Computed values

monoclinic IrNi3Si4 (space group Pm, no. 6), (010) biaxial strain, ε = -1.5% by r2SCAN → V/N 12.5 Å3/atom
tetragonal Tl2Te5 (space group I4/m, no. 87) by SCAN → V/N 35.6 Å3/atom
orthorhombic ScBN2 (space group Pmmn, no. 59) by rev-vdW-DF2 → V/N 9.6 Å3/atom
rhombohedral RhCo4 (space group R-3m, no. 166) by PBEsol → V/N 11.2 Å3/atom
orthorhombic TiGeSi2O8 (space group Immm, no. 71), (100) biaxial strain, ε = -2% by r2SCAN → V/N 8.6 Å3/atom
cubic CuIn5O8 (space group F-43m, no. 216), uniaxial strain ∥ [001]: +1.5% by MACE-MPA-0 (machine-learned potential) → V/N 13.9 Å3/atom
chalcopyrite CuInSe2 (space group I-42d), at 4 GPa by SevenNet-l3i5+D3(BJ) (machine-learned potential) → V/N 23.1 Å3/atom [experiment: CuInSe2 (I-42d) at ambient pressure: volume 24.24 Å³/atom (diffraction)]
η-AuSn4 (space group Ccce, no. 68), (100) biaxial strain, ε = -3.6% by r2SCAN → V/N 24.3 Å3/atom [experiment: unstrained AuSn4 (Aea2): volume 24.84 Å³/atom (diffraction)]
3C-SiC (space group F-43m) by non-SCC DFTB (tight binding) → V/N 10.5 Å3/atom [experiment: volume 10.35 Å³/atom (diffraction)]
orthorhombic HgGa2S4 (space group Ama2, no. 40), (001) biaxial strain, ε = -1.2% by PBEsol → V/N 22.4 Å3/atom [experiment: unstrained HgGa2S4 (I-4): volume 22.21 Å³/atom (diffraction)]
tetragonal BaAu2Se2 (space group I4/mmm, no. 139) by r2SCAN → V/N 24.7 Å3/atom
GeSiC2 (space group P-4m2), -1.5% biaxial strain in the (001) plane by SevenNet-0+D3(BJ) (machine-learned potential) → V/N 11.0 Å3/atom
trigonal HfTiNbN3 (space group P3m1, no. 156), (0001) biaxial strain, ε = -0.8% by optB88-vdW → V/N 10.6 Å3/atom
face-centered cubic Mo by PBE → V/N 16.0 Å3/atom [experiment: Mo (Im-3m): volume 15.57 Å³/atom (diffraction)]
B11 TiAg, (001) biaxial strain, ε = -0.75% by EAM (force field) → V/N 17.6 Å3/atom [experiment: unstrained TiAg (P4/mmm): volume 17.17 Å³/atom (diffraction)]
trigonal BeZnSeTe (space group P3m1, no. 156), (0001) biaxial strain, ε = -3% by PBEsol → V/N 21.3 Å3/atom
Ta4Ge3C (space group P-43m) by LDA → V/N 20.3 Å3/atom
orthorhombic Al2GaSbAs2 (space group Immm, no. 71), pressurized to 2 GPa by r2SCAN → V/N 19.8 Å3/atom
hexagonal LiZnSb (space group P6_3mc, no. 186), uniaxial strain ∥ [010]: -2.4% by PET-OMat-S (machine-learned potential) → V/N 20.5 Å3/atom
cubic ordered Mo3Al0.5In0.5 (space group Pm-3, no. 200) by SevenNet-l3i5 (machine-learned potential) → V/N 16.1 Å3/atom
cubic Bi2O3 (space group Fd-3m, no. 227) by r2SCAN+D3(BJ) → V/N 17.5 Å3/atom [experiment: Bi2O3 (P-421c): volume 16.88 Å³/atom (diffraction)]
TiC (space group P-6m2) by GFN1-xTB (tight binding) → V/N 10.5 Å3/atom [experiment: TiC (Fm-3m): volume 10.13 Å³/atom (diffraction)]
PtNi2Al3 (space group Fmm2), +1.2% uniaxial strain along [100] by r2SCAN → V/N 13.4 Å3/atom
orthorhombic ordered Ge0.3Si0.7 (space group Imm2, no. 44), (001) biaxial strain, ε = +0.8% by PET-MAD-S 1.6 (machine-learned potential) → V/N 21.1 Å3/atom
hexagonal ZnSnN2 (space group P-6m2, no. 187) by LDA → V/N 12.5 Å3/atom
rhombohedral CoNi3Si4 (space group R3, no. 146) by BLYP → V/N 11.9 Å3/atom
cubic Na3P (space group Fm-3m, no. 225) by PBE → V/N 21.4 Å3/atom [experiment: Na3P (P63/mmc): volume 23.32 Å³/atom (165 K, diffraction)]
rhombohedral ordered Zn0.5Hg0.5S0.5Se0.5 (space group R3m, no. 160), (0001) biaxial strain, ε = -1% by PET-OMAD-S+D3(BJ) (machine-learned potential) → V/N 22.8 Å3/atom
trigonal AlB5N5P (space group P3m1, no. 156) by r2SCAN+D3(BJ) → V/N 10.0 Å3/atom
rhombohedral LiInNCl (space group R3m, no. 160) by PBE+D3(BJ) → V/N 15.4 Å3/atom
tetragonal Na2CuMnF6 (space group P4mm, no. 99) by PBE+U → V/N 14.0 Å3/atom
monoclinic Pb4CdS4Se (space group Cm, no. 8) by PET-OMat-S (machine-learned potential) → V/N 26.4 Å3/atom